formula	symmetry	system	theory	DOS within ~0.4 eV of E$_F$ [states/eV per atom]	DOS spin polarization near E$_F$ [%]	maximum local spin moment [μB]	expt.
ferberite (iron(II) tungstate)	P2/c	+2.25% shear deformation between [100] and [010]	DFT-PBE	0.450	-99.80	3.554	unstrained FeWO4 (P2/c): ordered moment 4.75 μB (for Fe, 30 K, neutron powder diffraction)